First-principles data

In$_2$SnTe(001) surface (space group No. 51) was studied in DFT-r2SCAN, where its work function Φ equals 3.74 eV.
Within r2SCAN+rVV10, VMo3Se8 (space group P-6m2) (remark: the magnetic order is undecided) is found to have a magnetization M of 0.08 μB per atom.
Within the RPA on formation and cohesion (on r2SCAN's orbitals), TaNiSn (space group F-43m) is found to have a cohesive energy in the random-phase approximation of 5.34 eV/atom.
As$_2$Se$_3$Si$_3$ (space group No. 81) was studied in r2SCAN+rVV10, where its E$_f$ equals -0.28 eV/atom.
Ba$_2$Hf$_7$O$_{16}$ (space group No. 148) was studied in DFT-HSE06, where its calculated minimum vertical gap between the valence and conduction bands equals 5.93 eV and its calculated band gap including spin-orbit coupling equals 5.71 eV.
Within DFT-r2SCAN, Mn$_5$Ti$_2$W$_8$(101) surface (space group No. 136) is found to have a γ$_{surf}$ of 3.04 J/m2.
Within DFT-r2SCAN, BF$_6$Rh (space group No. 2) is found to have a cell volume per atom of 13.0 Å³ per atom.
Within DFT-r2SCAN, CaP$_2$V$_2$ (space group No. 139) (remark: the magnetic order is undecided) is found to have a largest local moment of 0.32 μB, a magnetization of 0.00 T, an absolute spin polarisation at the Fermi level of 0.00 % and a FM stabilisation energy against the most favourable competing order of -3.6 meV per magnetic atom.
Within DFT-HSE06, AcBi$_2$KNa$_2$Se$_6$ (space group No. 12) is found to have a calculated E$_g$ of 2.68 eV.
CoFeGaIn$_2$O$_7$ (space group No. 186) was studied in r2SCAN+U, where its spin-spiral stabilization energy relative to the most stable collinear configuration equals 7.3 meV per magnetic atom, its spin-spiral twist rate q equals 720 ° per nm, its spin-spiral period equals 5 Å and its departure from collinearity between the closest mutually rotated neighbouring moments in the spiral equals 60 °.
H-phase AlNTi$_2$(20$\bar{2}$3) surface was studied in DFT-r2SCAN, where its γ$_{surf}$ equals 2.20 J/m2.
Within r2SCAN+D4, Bi$_2$GePo$_2$Te$_2$ (space group No. 166) is found to have a mass density of 8.14 g/cm³ and a ΔE vs. competing phases of 56 meV atom⁻¹.
GaHgITe$_2$ (space group No. 8) was studied in r2SCAN+rVV10, where its magnetization M equals 0.00 μB per atom.
Be$_3$Li$_4$O$_5$(100) surface (space group No. 44) was studied in DFT-r2SCAN, where its γ$_{surf}$ equals 1.18 J/m2.
Within DFT-r2SCAN, Ag$_2$HfO$_5$Si (space group No. 33) is found to have an E$_f$ of -2.30 eV/atom.
Mg$_2$O$_4$Zr (space group No. 13) was studied in DFT-r2SCAN, where its mass density equals 4.08 g/cm³, its ΔE vs. competing phases equals 142 meV atom⁻¹ and its cohesive energy per atom equals 6.09 eV/atom.
Within G₀W₀@r2SCAN, O$_5$V$_2$ (space group No. 63) is found to have a minimum vertical band gap from one-shot GW with spin-orbit coupling of 3.26 eV and a calculated offset of the smallest direct gap above the band gap in G0W0 with SOC of 0.31 eV.
Within DFT-r2SCAN, Bi$_2$CdMg$_2$ (space group No. 115) is found to have an E$_f$ of -0.16 eV/atom.
Within r2SCAN+U+V, Fe$_2$Mn$_5$S$_8$ (space group No. 8) (element: Fe) is found to have a mean Hubbard parameter U from r2SCAN linear-response calculations of 4.71 eV and a r2SCAN linear-response inter-site V averaged over the ligands of 0.27 eV.
Within r2SCAN+rVV10, Mo$_3$Te$_5$ (space group No. 2) is found to have an E$_f$ of -0.27 eV/atom.
CTi$_2$ (space group No. 136) was studied in DFT-r2SCAN, where its E$_f$ equals -0.73 eV/atom.
When LaNbO4 (C2/c) is measured, the band gap is 4.35 eV (monoclinic fergusonite, powder, UV-vis diffuse reflectance). monoclinic LaNbO$_4$ was studied in r2SCANh, where its calculated E$_g$ equals 5.19 eV.
Within DFT-r2SCAN, RuNb2O6 (space group Pbcn) is found to have a cell volume per atom of 11.2 Å³ per atom.
Within DFT-r2SCAN, Si$_3$TiW$_4$(301) surface (space group No. 140) is found to have a γ$_{surf}$ of 2.64 J/m2.